{"compound": "IrCsTe2", "space_group": "No. 166", "system": "uniaxial [0001] strain of +1.5%", "method": "DFT (r2SCAN)", "remark": "without LO-TO splitting", "highest phonon wavenumber at q = 0 (without LO–TO splitting) [cm-1]": 172}
{"compound": "Al2AgCuCo4", "space_group": "No. 65", "system": "+4.5% (001) biaxial strain", "method": "HISS", "remark": "doubtful: the run may have ended in a false, metastable or unconverged electronic or spin state", "DOS within ~0.2 eV of EF [states/eV per atom]": 0.313, "spin polarization near EF [%]": -15.18, "highest spin moment of any atom [Bohr magnetons]": 1.945, "strain energy [meV atom⁻¹]": 184.5, "average in-plane stress (tensile positive) [GPa]": 7.657}
{"compound": "NbLaO4", "space_group": "No. 88", "experiment": "NbLaO4 (C2/c): refractive index 2.087 (at 589 nm, least principal value)", "method": "HSE06+BSE", "remark": "doubtful", "Eb^exc of the direct-exciton ground state [eV]": 0.868, "optical gap (lowest bright exciton) [eV]": 5.098, "refractive index at 589 nm including excitonic effects": 2.170}
{"compound": "CdBaOSe", "space_group": "No. 186", "system": "+1.5% (0001) biaxial strain", "method": "SevenNet-0 (machine-learned potential)", "cell volume per atom [Å^3/atom]": 26.9}
{"compound": "LaRuGe", "space_group": "P4/nmm", "method": "hybrid DFT (HSE06)", "cell volume per atom [Å^3/atom]": 22.1}
{"compound": "CuAl2-type NiTa2", "system": "+2% (100) biaxial strain", "experiment": "unstrained NiTa2 (I4/mcm): volume 15.55 Å³/atom (diffraction)", "method": "EAM (force field)", "cell volume per atom [Å^3/atom]": 15.6}
{"compound": "ordered Cd0.5Hg0.25Zn0.25S", "space_group": "No. 25", "method": "PBEsol+D3(BJ)+U", "remark": "doubtful", "hole effective mass (harmonic mean over directions) [m_0]": 0.277}
{"compound": "Sc2Zn2Sn", "space_group": "Cmmm", "method": "hybrid DFT (HSE06)", "E_f [eV atom⁻¹]": -0.48}
{"compound": "TlLi2PO4", "space_group": "No. 121", "system": "uniaxial [100] strain of -1.5%", "method": "PET-MAD-S 1.6 (machine-learned potential)", "frequency of the lowest Γ-point optical mode (negative values denote imaginary frequencies) [cm-1]": 37.82}
{"compound": "Ba3Al2Zn", "space_group": "P4/mmm", "method": "hybrid DFT (HSE06)", "remark": "without LO-TO splitting", "highest phonon wavenumber at q = 0 (without LO–TO splitting) [cm-1]": 165}
{"compound": "MgGeN2", "space_group": "No. 166", "method": "DFT (r2SCAN)", "hole effective mass (harmonic mean over directions) [m_0]": 0.684}
{"compound": "RuYPO", "space_group": "No. 129", "method": "rMS-RPBEl", "calculated electronic band gap [eV]": 0.00}
{"compound": "AlLuB2O6", "space_group": "No. 148", "method": "DFT-LDA", "remark": "doubtful: it includes the strain energy of another functional's geometry", "E_f [eV atom⁻¹]": -3.23}
{"compound": "AuK2H", "space_group": "No. 166", "method": "rSCAN", "calculated minimum direct energy gap [eV]": 2.617}
{"compound": "YHBr2", "space_group": "No. 194", "method": "DFT-LDA", "E_f [eV atom⁻¹]": -1.86}
{"compound": "ordered ZnS0.5Se0.25Te0.25", "space_group": "No. 6", "system": "uniaxial [100] strain of +0.8%", "method": "DFT (r2SCAN)", "maximum distance from Te to its first-shell neighbors [Å]": 2.623, "strain averaged over the two transverse directions [%]": -0.186}